We ran PBE on the Pt2Mo-type VNi₂ (001) surface (space group Immm) (18.8 Å thick layer) and found that its surface energy per unit area is 2.94 J m-2.
When a neutral O vacancy defect (Vac_O) in MgCaO₂ (space group R3̄m) (supercell of 28 atoms) is calculated with PBEsol0, the computed gap between the highest occupied and lowest unoccupied levels is 3.223 eV.
When a freestanding sheet of I-Cu₂WS₄ (space group I4̄2m) (3L) is calculated with PBE+D3(BJ), the electron affinity (EA) is 4.19 eV.
When the NiZnS₄ (010) surface (space group P2₁/c) (5.7 Å thick layer) is calculated with PBEsol, the workfunction is 5.09 eV.
When a substitutional N impurity at the C site (N_C) (site 1 of 2) in Si₂CGe (space group P3m1) (substituted fraction x = 1/8) is calculated with LAK (remark: doubtful), the density of states N(E) averaged over approximately EF ± 0.4 eV is 0.142 states/eV per atom.
We ran PBEsol on the In₂GaPAs₂ (112̄0) surface (space group P3m1) (4.2 Å thick layer) and found that its electron affinity (EA) is 3.69 eV.
We ran PBE on the (11-20) surface of Cs2O (space group R-3m) (10.6 Å film) and found that its ionisation energy is 2.11 eV.
We ran PBEsol on the (11-20) surface of NaBiS2 (space group R-3m) (8.0 Å film) and found that its electron affinity (EA) is 2.99 eV.
When the InAlPSb (112̄0) surface (space group R3m) (10.5 Å thick layer) is calculated with r2SCAN (remark: doubtful: it includes the strain energy of another functional's geometry), the surface energy per unit area is 0.37 J m-2.
We ran PET-MAD-S 1.6 (machine-learned potential) on Ta₂TiVSi₈ (space group Cm) and found that its V/N is 14.0 Å^3/atom.
We ran LDA on NaYO₂ (space group R3̄m) (remark: doubtful: it includes the strain energy of another functional's geometry) and found that its formation enthalpy is -3.14 eV/atom.
When the SnS₂ (110) surface (space group I4̄2d) (13.6 Å thick layer) is calculated with PW91 (remark: doubtful: it includes the strain energy of another functional's geometry), the surface energy per unit area is 0.50 J m-2.
We ran TPSS on a freestanding sheet of ScGaS₃ (space group P3m1) (2L) and found that its computed bandgap is 0.00 eV.
When a neutral Sb vacancy defect (Vac_Sb) (6-fold site) in a sheet of Sb₂Se₃ (Sb-rich case, periodic cell with 30 atoms) is calculated with PBEsol, the ΔEf is 2.56 eV.
We ran PBEsol on a freestanding sheet of Ge₂S₃Se (remark: doubtful) and found that its electron affinity (EA) is 5.66 eV.
We ran revPBE on KMo₂AgC₂ (space group P6̄m2) and found that its density of states N(E) averaged over approximately EF ± 0.4 eV is 0.701 states/eV per atom.
We ran PBEsol on a substitutional B impurity at the C site (B_C) in CrMoCN (space group P6̄m2) (substituted fraction x = 1/8) and found that its substitution energy E_sub is 0.26 eV.
We ran rev-vdW-DF2 on Hf₃S₂Se₂Te₂ (space group C2/m) (remark: doubtful: it includes the strain energy of another functional's geometry) and found that its formation enthalpy is -1.28 eV/atom.
We ran PBE+D3 on a neutral Si vacancy defect (Vac_Si) (next to 2 C) in Si₂C (space group Imm2) (supercell of 30 atoms) and found that its density of states N(E) averaged over approximately EF ± 0.4 eV is 0.034 states/eV per atom.
We ran rVV10 on a freestanding sheet of Bi₃SbSeTe₅ (space group Cm) (2L) and found that its harmonic mean of the directional hole effective masses is 0.223 m₀.
We ran SCAN on the Ga₂AlAsSb₂ (100) surface (space group Imm2) (8.6 Å thick layer) and found that its ionisation energy is 4.85 eV.
We ran LDA on a substitutional P impurity at the S site (P_S) (site 3 of 3) in W₂S₃Se (space group P3m1) (substituted fraction x = 1/12) (remark: doubtful: it includes the strain energy of another functional's geometry) and found that its substitution energy E_sub is 1.81 eV.
We ran LDA on IrNiSi₂ (space group Pmc2₁) and found that its computed bandgap is 0.00 eV.
When the Sc₂AlN₃ (100) surface (space group C2/m) (13.8 Å thick layer) is calculated with r2SCAN, the ionisation energy is 4.22 eV.
When a substitutional Al impurity at the Si site (Al_Si) in HfSiO₄ (space group I4̄m2) (at a (001) biaxial strain of +1% (ordered structure's axes), site fraction 1/4) is calculated with PBE, the unit cell dimension a is 5.888 angstrom, the c is 8.433 angstrom, the doped-site bond distance d_avg, averaged over the 4 nearest neighbours is 1.763 angstrom and the volumetric strain based on volume per atom is 2.335 %.
When Sn2GeSeTe2 (space group P3m1) is calculated with HSE06, the computed bandgap is 0.60 eV.
Measurements on InSe (R3m) find a band gap of 1.62 eV (nanostructure, 4 layers, 300 K, Photoluminescence). When a freestanding sheet of gamma-InSe (1 monolayer) is calculated with HSE06@PBE, the computed bandgap is 2.31 eV.
We ran PBE on a (110) film of Ni (about 7 Å thick, with Pt for the outermost Ni) and found that its workfunction is 5.22 eV.
In the lab, LuB2 (P6/mmm) shows a volume of 11.26 Å³/atom (diffraction). When AlB2-type LuB₂ is calculated with MACE-MPA-0 (machine-learned potential), the V/N is 11.2 Å^3/atom.
When the AlB₂P₃ (112̄0) surface (space group P3m1) (6.8 Å thick layer) is calculated with r2SCAN (remark: doubtful: it includes the strain energy of another functional's geometry), the surface energy per unit area is 1.00 J m-2.
When a sheet of ZrSeTe (space group P-3m1) (3 layers) is calculated with PBE+D3(BJ), the cleaving energy is 0.51 J m-2.
When a neutral Si antisite on the Ni site (Si_Ni) in PdNiSi (space group P31m) (supercell of 27 atoms) is calculated with LDA, the mean radial displacement of the defect's first coordination shell (positive outward) is 0.206 angstrom and the maximum host-atom displacement is 0.248 angstrom.